DFT results

Compound  Symmetry  System  Method  Remark  Result  expt.
FeCo2Ni5  Cmmm  -  SevenNet-0 (machine-learned potential)  -  cell volume per atom 11 A^3/atom  -
CoPtNi3Al5  P4mm  P4mm ordered phase, 9% dissimilar pairs  r2SCAN  -  cell volume per atom 12 A^3/atom  -
SrBi2TiO6  R3  pressure: 12 GPa  SG4  -  hole eff. mass (directional harmonic avg.) 2.590 m_e  -
Tl2HCl  P4/mmm  -  OFR2  -  cell volume per atom 28 A^3/atom  -
Co4Ru5  I4/mmm  -  SevenNet-0 (machine-learned potential)  without LO-TO splitting  highest-frequency Γ mode without LO–TO splitting 232 1/cm  -
PbGe9  I-4m2  biaxial ε_∥ = +1%, (100) plane  r2SCAN  -  cell parameter along the c axis 29.46 angstrom; volumetric mass density 5.760 g/cm3; avg. NN distance r_NN 2.505 angstrom; shortest Pb–neighbor distance in the first coordination shell 2.681 angstrom; longest center-to-vertex distance in the Pb coordination polyhedron 2.683 angstrom; out-of-plane strain normal to (100) -0.601 %  -
ZnAl2O4 spinel  Fd-3m  -  QSGW  -  calculated bandgap 8.0 eV  -
Pu2Pt2Pb  P4/mbm  -  PET-OMat-S (machine-learned potential)  without LO-TO splitting  highest-frequency Γ mode without LO–TO splitting 126 1/cm  -
LuSeO3F  P-1  -1.5% biaxial strain in the (001) plane  r2SCAN  -  unit-cell parameter a 4.226 angstrom; cell parameter along the b axis 6.352 angstrom; cell parameter along the c axis 6.822 angstrom; volumetric mass density 5.912 g/cm3; avg. NN distance r_NN 1.846 angstrom; shortest O–neighbor distance in the first coordination shell 1.676 angstrom  LuSeO3F (P-1): a = 6.449, b = 6.844, c = 4.28 Å (on the paper's own axes)
LaLiCdAs2  P3m1  +1.5% biaxial strain in the (0001) plane, other dimensions held  LDA  -  hole eff. mass (directional harmonic avg.) 0.224 m_e  -
HfMn2Ni9  P4/mmm  uniaxial strain ε = -1.5% along [100]  r2SCAN  -  cell volume per atom 12 A^3/atom  -
SnO2  Pbca  -  SG4  -  cell volume per atom 13 A^3/atom  SnO2 (P42/mnm): volume 11.92 Å³/atom (diffraction)